crystal & space group & case & experiment & method & remark & result \\
\hline
tetragonal BaTiO3 & P4mm & - & smallest direct gap 3.05 eV (298 K, optical absorption) & GLLB-SC & - & calculated smallest direct gap 4.077 eV \\
zinc telluride & - & under biaxial strain of -1% in the (110) plane & unstrained ZnTe (zincblende, F-43m): density 5.636 g/cm³ & GGA-PBE & - & density 5.501 g/cm³; mean distance to the nearest neighbour 2.659 Å; shortest distance from Te to its first shell of neighbours 2.659 Å; longest distance from Te to its first shell of neighbours 2.670 Å; strain normal to the (110) plane 0.716 % \\
ordered HfSnS3.5Se0.5 & Cm & +1% [001] uniaxial strain & - & SevenNet-l3i5 (machine-learned potential) & - & energy relative to the unstrained cell 0.390 meV/atom; uniaxial stress, positive in tension 0.501 GPa \\
ordered LiTa0.5Nb0.5O3 & P4/m & - & - & GGA-PBE & - & elastic constant C33 466.1 GPa; elastic constant C44 67.10 GPa; Poisson's ratio (Hill average) 0.225; longitudinal speed of sound in a polycrystal 7.116 km/s; transverse speed of sound in a polycrystal 4.241 km/s; elastic Debye temperature 617.9 K \\
InGa2P2As & I-4m2 & - & - & GGA-PBE & - & calculated band gap 0.52 eV \\
ordered NiP0.5As0.5 & P-6m2 & under biaxial strain of +1% in the (0001) plane & - & PET-OMAD-S (machine-learned potential) & without LO-TO splitting & highest zone-center phonon frequency 333 cm⁻¹ \\
NaLaZr2O6 & P4/mmm & - & - & GGA-PBEsol & - & shear modulus (Hill average) 77.55 GPa; Young's modulus (Hill average) 201.6 GPa; elastic constant C11 310.8 GPa; elastic constant C12 65.96 GPa; elastic constant C13 105.9 GPa \\
caesium hexafluorosilicate & Fm-3m & - & volume 19.52 Å³/atom (diffraction) & MACE-MPA-0+D3(BJ) (machine-learned potential) & - & volume 20.2 Å³ per atom \\
Rb2ClBr & P4/mmm & +3% biaxial strain in the (001) plane & - & HSE06@PBE & - & calculated band gap 5.09 eV \\
Mg2SnZnO4 & I4mm & at 6 GPa & - & GGA-PBEsol & doubtful & hole mass (harmonic mean over directions) 1.431 m_e \\
ordered In0.25Ga0.25Al0.5Sb & Pmm2 & at 2 GPa & - & PET-OMAD-S (machine-learned potential) & without LO-TO splitting & highest zone-center phonon frequency 325 cm⁻¹ \\
Chevrel-type LuMo6S8 & - & under biaxial strain of -1.2% in the (0001) plane & - & GGA-PBEsol & doubtful & density of states within about 0.4 eV of the Fermi level 0.266 states/eV per atom \\
HfZr2TiO8 & C222 & -3% uniaxial strain along [100], other dimensions held & - & r²SCAN & doubtful & hole mass (harmonic mean over directions) 3.036 m_e \\
WO3 & Pm-3m & - & WO3 (P21/c): bulk modulus 27 GPa & AM05 & - & bulk modulus 246 GPa \\
TiWMo2Se6Te2 & Cm & under biaxial strain of +1% in the (100) plane & - & PBE+D3(BJ) & - & calculated band gap 0.00 eV \\
WSSe & R3m & at 1 GPa & WSSe (R3m): optical gap 1.77 eV (film, 1 layer, 295 K, micro-photoluminescence peak) & PBE+D3(BJ) & - & calculated band gap 0.78 eV \\
CsRbCd2F6 & Fm-3m & -2% uniaxial strain along [111] & - & mBJ & - & calculated band gap 6.29 eV \\
CoMnP & P-62m & initial space group Amm2 & - & SevenNet-l3i5 (machine-learned potential) & - & formation energy -0.63 eV per atom \\
ordered ScGa0.5Al0.5O3 & P-6m2 & - & - & LDA & - & volume 10.4 Å³ per atom \\
GeHg2SnO5 & P3m1 & at 1.5 GPa & - & r²SCAN+D3(BJ) & - & volume 14.0 Å³ per atom \\
ZrTiSi2 & Pmmm & - & - & GGA-PBE & - & formation energy -0.51 eV per atom \\
SnSi5 & P3m1 & - & - & GFN1-xTB (tight binding) & - & lowest optical phonon at the zone centre (negative if imaginary) 51.54 cm⁻¹ \\
ordered Ge1.5Si0.5C & P3m1 & at 3 GPa & - & GGA-PBE & - & density of states within about 0.2 eV of the Fermi level 0.306 states/eV per atom \\
ferroelectric lithium metatantalate & - & +2.25% (0001) biaxial strain, out-of-plane dimension fixed & - & GGA-PBEsol & without LO-TO splitting & highest zone-center phonon frequency 892 cm⁻¹ \\